Calculated properties

DFT-LDA run on Mg4CsPAs2 (P4/mmm, no. 123) finished: calculated minimum vertical band gap = 1.112 eV
PET-OMAD-S (machine-learned potential) run on ScYNaKSe4 (P2/m, no. 10) finished: atomic volume = 26 A^3/atom
MS2 run on PdCu2Ag (P4/mmm) finished: near-Fermi-level density of states (DOS, window half-width ≈ 0.2 eV) = 0.261 states/eV per atom
r²SCAN run on GaAl3Ca2Te8 (Pm, no. 6) finished: E_form = -0.9 eV per atom
HSE run on Ca4GaSb (P4/mmm) (remark: doubtful: it includes the strain energy of another functional's geometry) finished: E_form = -0.7 eV per atom
PET-MAD-S 1.6 (machine-learned potential) run on AuCu2SbS4 (I-42m) finished: min. optical phonon freq. at Γ (imag. as negative) = -32.88 cm-1
HSE run on SnGaAu2Sr (Imm2, no. 44) finished: E_form = -0.5 eV per atom
DFT-LDA run on BiBaO2I (Cmcm, no. 63) finished: calculated Eg = 2.9 eV
r²SCAN run on Cd2AgCuBa2S5 (Cm, no. 8), +1.5% biaxial strain in the (001) plane finished: calculated minimum vertical band gap = 1.264 eV
GGA-PBEsol run on MgBaS2O8 (R-3, no. 148), +1.2% biaxial strain in the (10-10) plane finished: calculated Eg = 6.0 eV
Tersoff (force field) run on GeSi5 (Imm2) finished: atomic volume = 20 A^3/atom
HSE run on Mg3CaSi2 (Pn-3m, no. 224) finished: atomic volume = 24 A^3/atom
Stillinger-Weber (force field) run on zinc sulphide (P3m1, no. 156), -1% biaxial strain in the (11-20) plane finished: atomic volume = 20 A^3/atom [observed: unstrained ZnS (4-layer polytype, P63mc): volume 19.81 Å³/atom (diffraction)]
RS-DDH run on In2Se2S (Cm, no. 8) finished: calculated minimum vertical band gap = 1.749 eV
r²SCAN run on HgZn7S7Se (P3m1) finished: harmonic mean of the directional hole effective masses = 0.418 m_0
HSE run on NbLaBa2O6 (C2/m, no. 12), +2% uniaxial strain along [010] finished: calculated minimum vertical band gap = 4.640 eV
HSE run on ordered Cd0.75Hg0.25Te (R3m, no. 160), at 1 GPa finished: calculated minimum vertical band gap = 0.986 eV [observed: Cd0.75Hg0.25Te (alloy, F-43m): optical gap 1.15 eV (film, electrodeposited as x = 0.72, annealed at 300 C with Hg loss, optical absorption)]
r²SCAN run on In2H2I3Br (Fmm2) finished: atomic volume = 32 A^3/atom
HSE run on CoCa4 (Pm-3m, no. 221) finished: near-Fermi-level density of states (DOS, window half-width ≈ 0.4 eV) = 0.564 states/eV per atom
r²SCAN run on LaLu3O6 (Pmn21) finished: E_form = -3.7 eV per atom
GGA-PBEsol run on ThNF (R-3m), +2.25% biaxial strain in the (0001) plane finished: strain energy Es = 13.01 meV per atom, mean in-plane stress σ∥ (positive = tensile) = 5.826 GPa
PET-OMAD-S+D3(BJ) (machine-learned potential) run on ScSbSe3 (P21/m, no. 11) finished: GH = 21.14 GPa, Young's modulus (Voigt–Reuss–Hill average) = 54.66 GPa, Hill-averaged Poisson ratio = 0.293, longitudinal sound velocity vl (polycrystalline) = 3.617 km s⁻¹, polycrystalline transverse sound velocity = 1.958 km s⁻¹, Debye temperature ΘD from the average sound velocity = 224.6 K
HSE06+D3(BJ) run on Zr2PtS3Te3 (Cm, no. 8) finished: E_form = -1.1 eV per atom
HSE run on Rb2GeAs2 (Ibam, no. 72) finished: atomic volume = 34 A^3/atom
GGA-PBEsol run on WPd3Se5 (R3, no. 146) finished: near-Fermi-level density of states (DOS, window half-width ≈ 0.2 eV) = 0.474 states/eV per atom, GH = 19.53 GPa, Young's modulus (Voigt–Reuss–Hill average) = 54.98 GPa, C11 = 147.4 GPa, C12 = 88.22 GPa, C13 = 72.30 GPa
r2SCAN+D4 run on TlRb4F5 (I4, no. 79) finished: E_form = -2.7 eV per atom
HISS run on Zn2Ni3Y (Cmmm, no. 65) finished: calculated Eg = 0.0 eV
GFN1-xTB (tight binding) run on Sn7Si (I-42m) (remark: doubtful) finished: min. optical phonon freq. at Γ (imag. as negative) = -68.22 cm-1
GGA-PBEsol run on Ga2In3P3As2 (Imm2, no. 44), +2% biaxial strain in the (001) plane finished: atomic volume = 25 A^3/atom
PBEsol+DMFT run on PtPd2MnO6 (Cmmm, no. 65) finished: largest lasting magnetic moment of any d shell in the paramagnetic regime = 4.794 μB, largest equal-time local magnetic moment of any d shell = 4.816 μB
PET-OMAD-S (machine-learned potential) run on Sn2CaSrN4 (P4mm, no. 99) (remark: without LO-TO splitting) finished: maximum zone-center phonon frequency (no LO-TO splitting) = 703 cm-1
r²SCAN run on VRu (Cmmm) finished: min. optical phonon freq. at Γ (imag. as negative) = 79.24 cm-1